Calculations on EuIrIn (space group Pnma, orthorhombic) with PBE+U yield a lattice constant a of 7.566 Å, a lattice constant b of 4.415 Å and a lattice constant c of 8.496 Å.
Calculations on alpha-Sn2P2O7 (space group P21/c) (+3% biaxial strain in the (001) plane, other dimensions held) with PBE0@PBE yield a calculated smallest direct gap of 5.318 eV.
Calculations on Sc2BiAlO6 (space group R3) (+6.75% shear strain between [11-20] and [0001]) with MS2 yield a hole mass (harmonic mean over directions) of 2.384 m_e.
Calculations on CoRhAl2 (space group P4/mmm, tetragonal) with PET-OMat-S (machine-learned potential) yield a shear modulus (Hill average) of 97.57 GPa, a Young's modulus (Hill average) of 248.0 GPa, an elastic constant C11 of 270.8 GPa, an elastic constant C12 of 140.1 GPa, an elastic constant C13 of 126.9 GPa and an elastic constant C33 of 293.8 GPa.
With DFT (PBE), we obtain for a free-standing 2D crystal of PdBr2 a lowest optical phonon at the zone centre (negative if imaginary) of -38.84 cm⁻¹.
Calculations on cubic GaP with SevenNet-0 (machine-learned potential) yield a shear modulus (Hill average) of 27.47 GPa, a Young's modulus (Hill average) of 73.02 GPa, an elastic constant C11 of 100.2 GPa, an elastic constant C12 of 56.59 GPa, an elastic constant C44 of 32.07 GPa and a Poisson's ratio (Hill average) of 0.329. Measurements on it find a shear modulus of 55.3 GPa (isotropic average of measured elastic constants), a Young's modulus of 142 GPa, a C11 of 141.2 GPa (zincblende, single crystal, 300 K, n-type, 1-8e16 cm-3), a C12 of 62.1 GPa (298 K), a C44 of 70.47 GPa (single crystal, 300 K) and a Poisson's ratio of 0.31 (single crystal).
Calculations on SnGeSi10 (space group Cm, monoclinic) (-2.4% (010) biaxial strain) with MACE-MPA-0 (machine-learned potential) yield a volume of 21.1 Å³ per atom.
With vdW-DF-cx, we obtain for a sheet of PbI2 a formation energy of -0.98 eV per atom.
Calculations on In3Ga2N5 (space group Cm, monoclinic) (+1.5% [010] uniaxial strain, lateral dimensions fixed) with DFT (PBEsol) yield a mean distance to the nearest neighbour of 2.015 Å, a shortest distance from In to its first shell of neighbours of 2.144 Å and a longest distance from In to its first shell of neighbours of 2.183 Å.
With SevenNet-0 (machine-learned potential), we obtain for Cs2Pb2Cl3Br3 (space group Pmmm) a volume of 40.5 Å³ per atom.
With MACE-MPA-0 (machine-learned potential), we obtain for Ru4Ni4Ge3Si5 (space group Pm, monoclinic) a shear modulus (Hill average) of 81.38 GPa and a Young's modulus (Hill average) of 209.9 GPa.
Calculations on LaTiNO2 (space group Pmma, orthorhombic) with DFT (PBEsol) yield an electron effective mass of 0.53 electron masses.
With rev-vdW-DF2, we obtain for TiMoTe4 (space group P2/m, monoclinic) a mean distance from the Mo site to its 6 nearest neighbours of 2.754 Å.
With r²SCAN+D4, we obtain for Al2Ga2P3As (space group Pm) (+0.8% uniaxial strain along [100]) an electron effective mass of 0.27 electron masses.
With DFT (PBE), we obtain for Mo2Cr (space group P-3m1, trigonal) (remark: doubtful) a mean Fermi velocity of 4.854 10⁵ m/s.
Calculations on TiMoC (space group R3m) with DFT (PBE) yield a density of states within about 0.2 eV of the Fermi level of 0.738 states/eV per atom, a mean Fermi velocity of 2.553 10⁵ m/s, a Drude plasma energy (mean over directions) of 3.317 eV, a Drude plasma energy (in the basal plane) of 3.219 eV, a Drude plasma energy (along c) of 3.505 eV and a resistivity times mean free path, ρλ (mean over directions) of 13.67 10⁻¹⁶ Ω m².